crystal  symmetry  measured  method  incompressibility [GPa]
silver antimony ditelluride  #166  AgSbTe2 (rocksalt (B1), disordered Ag/Sb, Fm-3m): bulk modulus 45 GPa (powder, 300 K, high-pressure X-ray diffraction)  DFT-r2SCAN  52